Calculated properties

monoclinic Al2GaN3 in No. 8, neutral V_{Al} center (site 4 of 4), 36-atom simulation cell, with respect to the elemental phases
functional: DFT (PBE)
remark: doubtful: it includes the strain energy of another functional's geometry
formation energy: 9.30 eV

Al5GaN6 in P31m, neutral N vacancy (site 3 of 3), 36-atom cell, from the pure elements
functional: DFT (PBEsol)
formation energy: 5.47 eV

monoclinic KSb2 in No. 12
functional: r2SCAN meta-GGA
volume: 38.9 Å³ per atom

beta-InSe in P63/mmc, sheet, 2 layers
functional: PBEsol+D3(BJ)
electron affinity: 4.69 eV
observed: InSe (layered, R3m): electron affinity 4.45 eV (few layers)

Li2AgSn2 in I41/amd, (001) surface, 19.8 Å film
functional: DFT-LDA
remark: doubtful: it includes the strain energy of another functional's geometry
surface energy: 1.16 J/m²

monoclinic Ge2SSe3Sn2 in No. 6, Tl_{Sn} center (site 1 of 4), x_Tl = 25%
functional: rVV10
mean distance from the doped site to its 3 nearest neighbours: 3.072 Å
change in volume per atom: 0.614 %

zinc-blende indium phosphide, (110) surface plane, 16.6 Å thick
functional: HSE06@PBE
theoretical band gap: 1.68 eV
observed: bulk InP (F-43m): band gap 1.3 eV (300 K)

B2 ScAl in Pm-3m, Zr substituting for Sc, 1 in 16
functional: PET-MAD-S 1.6 (machine-learned potential)
substitution energy: 0.25 eV

rhombohedral C2TiZr in No. 166, Y_{Zr} center, substitution level 1/7
functional: DFT (PBE)
lattice constant a: 3.227 Å
lattice constant c: 15.72 Å
mean distance from the doped site to its 6 nearest neighbours: 2.391 Å
change in volume per atom: 1.464 %

orthorhombic hafnium germanate in No. 65, (100) surface plane, 6.6 Å thick
functional: MACE-MPA-0+D3(BJ) (machine-learned potential)
surface energy: 0.83 J/m²

monoclinic molybdenum tetraphosphide in No. 15, (001) surface plane, 8.2 Å thick
functional: DFT-LDA
remark: doubtful: it includes the strain energy of another functional's geometry
surface energy: 1.33 J/m²

tetragonal AsGaIn2P2 in No. 119
functional: DFT-LDA
volume: 23.9 Å³ per atom

trigonal Br6ScV in No. 162
functional: r2SCAN meta-GGA
remark: doubtful
density of states within about 0.4 eV of the Fermi level: 0.385 states/eV per atom
spin polarisation near the Fermi level: 99.72 %

orthorhombic CdMgO4Zn2 in No. 38
functional: DFT (PBE)
remark: doubtful: it includes the strain energy of another functional's geometry
energy of mixing from CdZn3O4 and CdMg3O4 in the Amm2 structure: -2.492 meV/atom

ZrSn4S10 in P-3m1, neutral S vacancy (site 3 of 5), 45-atom cell, from the pure elements
functional: PET-OMat-S+D3(BJ) (machine-learned potential)
formation energy: 1.72 eV

rhombohedral BiSbTe3 in No. 160, Si_{Bi} center, substitution level 1/7
functional: PBE+D3(BJ)
theoretical gap between filled and empty levels: 0.000 eV

y-yttrium disilicate, In_{Si} center (site 2 of 2), substitution level 1/8
functional: DFT (PBEsol)
substitution energy: 7.68 eV

orthorhombic CoNiSi4 in No. 70, neutral O_{i} center, periodic cell with 24 atoms
functional: DFT (PBE)
largest shift of a host atom: 0.351 Å

monoclinic C5GeSi5Sn in No. 6
functional: DFT (PBEsol)
theoretical band gap: 0.00 eV

trigonal MoS3SeTa in No. 156, neutral V_{Ta} center, 24-atom simulation cell, with respect to the elemental phases
functional: vdW-DF-C09
remark: doubtful: it includes the strain energy of another functional's geometry
formation energy: 5.51 eV

tetragonal Pb2SSe in No. 129, (100) surface plane, 8.6 Å thick
functional: r2SCAN meta-GGA
mean distance to the nearest neighbour: 2.796 Å
distance between the film's outermost nuclei: 6.557 Å
shortest distance between two atoms: 2.746 Å

orthorhombic cadmium diphosphide, (010) surface plane, 11.0 Å thick
functional: HSE06@PBE
electron affinity: 3.68 eV

monoclinic Al4InN6Sc in No. 8, Cd_{Al} center (site 2 of 2), substitution level 1/12
functional: DFT (PBE)
net spin moment of the cell: 1 μB
largest spin moment on one atom: 0.441 μB

cubic C4HfSn3 in No. 215
functional: HSE06 hybrid DFT
theoretical band gap: 2.76 eV